PBE+D3(BJ) run on wurtzite GaAs, (101̄0) surface plane, 13.8 Å thick finished: IP = 4.69 eV; vs experiment: GaAs (F-43m): ionisation energy = 5.4 eV
MACE-MPA-0 (machine-learned potential) run on monoclinic AlScO₃ [Cm, #8] finished: bulk modulus = 133 GPa; vs experiment: AlScO3 (orthorhombic perovskite, Pnma): bulk modulus = 218 GPa (298 K)
LDA run on Ru2P [Fm-3m], (111) surface, 9.5 Å film (remark: doubtful: it includes the strain energy of another functional's geometry) finished: surface energy γ = 2.27 J/m2
revPBE run on monoclinic TiSiGe [P2/c, #13] (remark: doubtful: it includes the strain energy of another functional's geometry) finished: enthalpy of formation = -0.41 eV/atom
PBE+D3(BJ) run on monoclinic MoWS₃Se [Pm, #6], two-dimensional (2D) nanosheet, 2L finished: nearest-neighbor distance averaged over all atoms = 2.424 angstrom, thickness between the outermost atoms = 9.472 angstrom, average spacing between neighboring layers = 6.172 angstrom
GGA-PBEsol run on monoclinic AlGa₂ScO₆ [Cm, #8], neutral Sc antisite on the Ga site (site 2 of 2), 30-atom host supercell finished: average nearest-neighbor outward relaxation at the defect site = 0.058 angstrom, max. displacement of host atoms = 0.171 angstrom
r²SCAN run on monoclinic Ni₆ScC₂S₂ [Pm, #6] finished: near-Fermi-level density of states (DOS, window half-width ≈ 0.4 eV) = 0.514 states/eV per atom
rSCAN run on tetragonal RhLaGe₃ [I4mm, #107], Sb-for-Ge substitution (5-fold site), 16.7% Sb doping finished: near-Fermi-level density of states (DOS, window half-width ≈ 0.4 eV) = 0.317 states/eV per atom
GGA-PBEsol run on half-Heusler LiMgP [F-43m], Se substituting for P, 1 in 16 finished: energy of substitution = -0.05 eV
r²SCAN run on orthorhombic Sn₈CuAu [C222, #21], (010) surface plane, 6.1 Å thick finished: WF = 3.83 eV
GGA-PBE run on rhombohedral NbTa₂TiC₄ [R3m, #160] finished: bulk modulus = 297 GPa
SevenNet-l3i5 (machine-learned potential) run on orthorhombic VTaTi₂Si₈ [C222, #21] finished: enthalpy of formation = -0.53 eV/atom
HSE03 run on trigonal Al₄Se₃S [P3m1, #156], As-for-S substitution, sublattice concentration 1/4 (remark: doubtful) finished: net magnetic moment of the simulation cell (spin only) = 0.985 μ_B
MACE-MPA-0 (machine-learned potential) run on tetragonal NiHfSi [I4̄m2, #119], neutral Si vacancy, biaxial ε_∥ = -0.75%, (001) plane in the ordered lattice's basis, cell size 24 atoms, μ_i at pure-element values finished: energy of formation = 3.91 eV
r²SCAN run on rhombohedral Nb₂CN [R3̄m, #166], Bi-for-Nb substitution, sublattice concentration 1/14 finished: energy of substitution = 6.82 eV
RPBE run on monoclinic ZnMgH₃F [Cm, #8] (remark: doubtful: it includes the strain energy of another functional's geometry) finished: MgZnF₄–MgZnH₄ mixing energy (P4̄21m endmembers as reference) = 21.52 meV atom⁻¹
HSE06@PBE run on rhombohedral Mg₂SSe [R3̄m, #166], (112̄0) surface plane, 9.4 Å thick finished: EA = 3.44 eV
r²SCAN run on AlIn₅Te₆, two-dimensional (2D) nanosheet finished: m_e* = 0.39 m_e
HSEsol run on rhombohedral Al₂CS [R3m, #160], (112̄0) surface plane, 13.8 Å thick finished: IP = 5.28 eV
HSE run on cubic PbSi₃C₄ [P4̄3m, #215] finished: theoretical band-gap energy = 2.83 eV
LDA run on tetragonal ZrGeTe [P4/nmm, #129], (100) surface plane, 3.9 Å thick (remark: doubtful: it includes the strain energy of another functional's geometry) finished: surface energy γ = 1.01 J/m2
r²SCAN run on trigonal WSSe [P3̄m1, #164], two-dimensional (2D) nanosheet, 3L (remark: doubtful) finished: IP = 4.63 eV
optB88-vdW run on cubic NiSi₂ [Fm3̄m, #225], neutral Ni vacancy, 24-atom host supercell finished: near-Fermi-level density of states (DOS, window half-width ≈ 0.4 eV) = 0.281 states/eV per atom
GGA-PBE run on Pt2GeSi [Pmma] (remark: doubtful: it includes the strain energy of another functional's geometry) finished: enthalpy of formation = -0.44 eV/atom
GGA-PBEsol run on 2H-SiC, (101̄0) surface plane, 13.4-Å-thick slab passivated with hydrogen finished: EA = 2.44 eV
GGA-PBEsol run on tetragonal Zn₅Se₄Te [I4̄m2, #119], (100) surface plane, 8.1 Å thick finished: IP = 5.35 eV
GGA-PBE run on BaMoAsPO8 [Cm] (remark: doubtful: it includes the strain energy of another functional's geometry) finished: enthalpy of formation = -2.00 eV/atom
Stillinger-Weber (force field) run on zincblende CdSe [F4̄3m, #216] finished: volume = 27.7 Å³/atom; vs experiment: CdSe (P63mc): volume = 28.05 Å³/atom (diffraction)
WC run on rhombohedral GaAl₂ScO₆ [R3, #146] (remark: doubtful: it includes the strain energy of another functional's geometry) finished: enthalpy of formation = -3.05 eV/atom
LDA run on monoclinic GeSiN₂O [P2₁, #4], (100) surface plane, 19.2 Å thick (remark: doubtful: it includes the strain energy of another functional's geometry) finished: surface energy γ = 1.85 J/m2
MACE-MPA-0 (machine-learned potential) run on monoclinic NiPdGe₂ [P2₁/m, #11], (010) surface plane, 7.0 Å thick finished: surface energy γ = 1.14 J/m2
r2SCAN+SOC run on rhombohedral InScY₂N₄ [R3̄m, #166], (112̄0) surface plane, 8.3 Å thick (remark: doubtful: it includes the strain energy of another functional's geometry) finished: surface energy γ = 2.34 J/m2